ordered TiS1.5Te0.5 (P3m1, no. 156) | rev-vdW-DF2 | volume 21.0 Å³/atom
antiperovskite GaCr3N | PBE | volume 11.2 Å³/atom
diamond-cubic Ge (Fd-3m) | PBEsol | volume 22.8 Å³/atom; vs measured: volume 22.63 Å³/atom (diffraction)
rhombohedral BiAlO3 (R3c), -1% biaxial strain in the (0001) plane | CHGNet 0.3.0+D3(BJ) (machine-learned potential) | volume 10.9 Å³/atom
Ge3Si3N8 (Cc), -1% biaxial strain in the (100) plane | PET-OMAD-S (machine-learned potential) | volume 11.3 Å³/atom
In3PAsSb (Imm2), +1.5% biaxial strain in the (001) plane | AM05 | volume 29.9 Å³/atom
KCaWNbO6 (F-43m), at 2.5 GPa | PBE | volume 12.6 Å³/atom
SnZrBa2O6 (P4/mmm, no. 123) | MACE-MPA-0 (machine-learned potential) | volume 15.0 Å³/atom
Cs4HgCdTe2 (R-3m) | PET-OMAD-S (machine-learned potential) | volume 42.4 Å³/atom
Al4SnO8 (C2/m), -0.75% biaxial strain in the (001) plane | rigid-ion Morse (force field) | volume 10.1 Å³/atom
AlTa6Sb (Pm-3, no. 200) | rSCAN | volume 17.9 Å³/atom
Ti4C3 (R3m, no. 160) | GFN1-xTB (tight binding) | volume 11.1 Å³/atom
CuSbCl2I2 (P3m1), at 3 GPa | PBE+D3(BJ) | volume 25.4 Å³/atom
YTaO4 (Pmn21) | PBE | volume 22.0 Å³/atom; vs measured: YTaO4 (P2/c): volume 12.21 Å³/atom (diffraction)
ordered Hg0.5Cd0.5Se0.5Te0.5 (I-4m2, no. 119) | PET-OMat-S (machine-learned potential) | volume 33.4 Å³/atom
ordered HgSe0.5Te0.5 (R3m, no. 160) | PBE | volume 33.7 Å³/atom